Computed values

Bi2CuFeO6 in R3
functional: r²SCAN+U
volume: 12.1 Å³/atom

Cd3BeSe4 in I-42m
functional: HSE
calculated least direct gap: 2.03 eV

iridarsenite (IrAs2), H_i
functional: r²SCAN, against HSE06's band edges
defect's donor level, below the conduction-band bottom: 0.09 eV
defect's deepest level, from the nearer band edge: 0.09 eV
defect's acceptor level, above the valence-band top: 1.26 eV
formation energy of interstitial H⁺ at the valence-band top: 1.10 eV

CaLaGe in P63/mmc
functional: r²SCAN+rVV10
calculated band gap: 0.00 eV

PmCd2Sn(111) in P4/mmm
functional: r²SCAN
work function: 3.72 eV

mariinskite (BeCr2O4)
functional: r²SCAN+rVV10
net moment: 0.00 μB/atom

LaRh3Ga2 in P6/mmm
functional: r²SCAN
bulk modulus: 153 GPa

Ag16Ge7O20(PO4) in P1
functional: HSE
calculated band gap: 0.00 eV

Zr3Cd4 in I4/mmm
functional: r²SCAN
net moment: 0.00 μB/atom

GdPtSn(10-11) in P-62m
functional: r²SCAN
surface energy: 1.22 J/m2

stibnite (Sb2S3), V_S^{0}
functional: r²SCAN+rVV10
change of the net moment by a vacancy: 0.00 μB

RbKCO3 in C2/c
functional: the Bethe-Salpeter equation (on r²SCAN's bands)
binding energy of the lowest singlet exciton by the Bethe-Salpeter equation: 2.027 eV
separation of the lowest singlet from the first that isn't dark: 1810 meV
height of the lowest singlet exciton above the lowest triplet: 287.1 meV

ZnTaO3 in P-1
functional: HSE
volume: 11.2 Å³/atom

Na2Zn2C12O12·2H2O in P2_1/c
functional: HSE
calculated band gap: 4.58 eV

Mg3Pt5(001) in Cmmm
functional: r²SCAN
surface energy: 1.70 J/m2

TiNi7 in P-6m2
functional: r²SCAN
share of the equilibrium shape on {0001}: 13.3 %

Ca3PtV12O32 in P1
functional: HSE
calculated band gap: 1.54 eV

NiGaSn(100) in F-43m, treated as non-magnetic
functional: r²SCAN
surface energy: 1.26 J/m2

LiMgPtAl in F-43m, (110) surface
functional: GGA-PBEsol
surface energy: 1.24 J/m2

Ta2Mo3 in I4/mmm
functional: RPBE
adsorption energy of H by RPBE: -0.72 eV

Bi2(SeO3)2(SeO4) in C2/c
functional: HSEsol
calculated band gap: 5.08 eV

monoclinic HfO2 in P2_1/c, Sc_Hf
functional: r²SCAN, against HSE06's band edges
defect's classical barrier to capture: 3.37 eV
peak energy of the acceptor's emission: 3.80 eV

Ti2Rh in I4/mmm
functional: r²SCAN
density: 7.23 g/cm³
energy above competing phases: -47 meV/atom
cohesive energy: 5.60 eV/atom
states at Fermi level: 0.40 per eV per atom
measured: Ti2Rh (phase not stated): density = 6.76 g/cm³

Sr2Cu3Sn5 in Ibam
functional: r²SCAN
density: 6.72 g/cm³
energy above competing phases: 29 meV/atom
cohesive energy: 3.50 eV/atom
states at Fermi level: 0.36 per eV per atom

Co5Al6(123) in Immm
functional: r²SCAN
surface energy: 2.17 J/m2

orthorhombic GeS
functional: r²SCAN+D4
volume: 21.3 Å³/atom
measured: volume = 20.48 Å³/atom (diffraction)

Fe5Ga3 in Cmmm
functional: r²SCAN
largest atomic moment: 2.78 μB
magnetisation: 1.50 T
size of the spin polarisation at Fermi level: 12 %
lead of parallel spins over the best other order: 73 meV per magnetic atom

Ba3Sn2S7 in P2_1/c
functional: the study of doping limits (r²SCAN+rVV10, against HSE06's band edges)
n-type doping limit below the conduction-band bottom: 0.92 eV

MgGaAl in I4_1/amd
functional: r²SCAN
density: 3.76 g/cm³
energy above competing phases: 77 meV/atom
cohesive energy: 2.76 eV/atom
states at Fermi level: 0.38 per eV per atom

SmNiZn2 in Cmcm
functional: r²SCAN
bulk modulus: 88 GPa

SrMnSi2 in Cmcm
functional: r²SCAN
density: 4.05 g/cm³
energy above competing phases: 31 meV/atom
cohesive energy: 4.01 eV/atom
states at Fermi level: 0.37 per eV per atom

Ag8Cu8Hg8Ge7MoS32 in I-4
functional: r²SCAN
bulk modulus: 69 GPa